First-principles data

compound  symmetry  case  method  remark  E_vac − E_VBM [eV]  experiment
CsCNS(100) surface  Pnma  slab thickness = 12.3 Å  DFT (PBEsol)  -  5.6  -
AgInI4  P2/m  sheet, 1 layer  DFT (PBE)  -  5.5  -
SnGeSi(010) surface  Cm  H-capped slab of thickness 8.4 Å  DFT (PBEsol)  -  4.6  -
KAg2AsO4(100) surface  I-42m  slab thickness = 11.8 Å  revPBE+D3(BJ)  -  5.1  -
In3Al2GaP3As3(010) surface  Cm  slab thickness = 18.4 Å  DFT-LDA  -  5.3  -
Bi2Sb2Se3Te3  Cm  sheet, 2 layers  PBE+D3  doubtful  5.3  -
niobium oxydiiodide (NbOI2)  C2  ultrathin sheet, 1-layer-thick film  PBE+D3(BJ)  -  5.2  -
ordered Ge0.5Si0.5O2(010) surface  Cmmm  slab thickness = 12.3 Å  DFT (PBE)  -  7.8  -
CdBr2  -  sheet  DFT (PBE)  -  7.3  -
MgZn3O4  Cm  (010) surface, 6.5 Å film  DFT (PBEsol)  -  5.9  -
3R-tungsten disulphide  -  ultrathin sheet, 2L  HSE06@PBE  doubtful  5.4  WS2 (R3m): ionisation energy = 5.74 eV (film, 1 layer)
germanium(II) sulfide (GeS)  -  ultrathin sheet  DFT (PBEsol)  doubtful: it relaxed to a cell whose proportions differ from the given one's by over 8%  4.6  -
GeSi5(100) surface  I-4m2  H-capped slab of thickness 5.8 Å  DFT (PBE)  -  4.7  -
Pb2SnSeTe2(10-10) surface  P-3m1  slab thickness = 15.7 Å  r²SCAN+rVV10  -  4.5  -
ordered PbS0.2Se0.8(010) surface  Immm  slab thickness = 9.3 Å  DFT (PBE)  -  4.5  -
ordered W0.5Mo0.5SeTe  Pm  ultrathin sheet, 2L  DFT-LDA  doubtful  5.1  -
AlB2P3  Cmc21  (110) surface, 10.3 Å film  PBE0@PBE  -  5.9  -
WAlN2  P3m1  (11-20) surface, 5.9 Å film  DFT (PBEsol)  -  3.9  -
ordered InSe0.5S0.5  P-3m1  ultrathin sheet, 3L  r²SCAN+D4  doubtful  6.1  -
orthorhombic zinc germanium dinitride(100) surface  Pna2_1  slab thickness = 8.2 Å  DFT (PBEsol)  -  5.6  -
Mg2Sn2As3(11-20) surface  R3m  slab thickness = 8.1 Å  DFT (PBEsol)  -  4.3  -
lead chlorobromide (PbBrCl)  -  ultrathin sheet  DFT (PBEsol)  -  7.3  -
ordered Zr0.5Ti0.5O2(100) surface  I-4m2  slab thickness = 5.9 Å  MS2  -  6.8  -
ordered BiSbSe0.5Te2.5  Pm  ultrathin sheet, 1-layer-thick film  r²SCAN+D3(BJ)  doubtful  5.3  -
γ-cuprous iodide(110) surface  -  slab thickness = 8.4 Å  HSE06+D3(BJ)  -  5.6  CuI (F-43m): ionisation energy = 6 eV (photoemission threshold)
ordered In0.5Al0.5P0.5As0.5(010) surface  Pm  slab thickness = 10.2 Å  DFT (PBEsol)  -  5.3  -
Cd3SSeTe(100) surface  Imm2  slab thickness = 4.4 Å  PBEsol+D3(BJ)  -  5.4  -
TiSiC2  P63mc  (10-10) surface, 14.0 Å film  DFT-LDA  -  5.0  -
Cd3SeTe2(11-20) surface  P3m1  slab thickness = 6.7 Å  DFT-LDA  -  5.5  -
α-lithium metaaluminate(11-20) surface  -  slab thickness = 5.7 Å  DFT (PBE)  -  6.0  -
ordered RbBr0.5I0.5(110) surface  P4/mmm  slab thickness = 7.1 Å  PBE+D4  -  5.7  -
CuPt-ordered In2PAs  R3m  (11-20) surface, 10.6 Å film  revPBE  -  4.9  -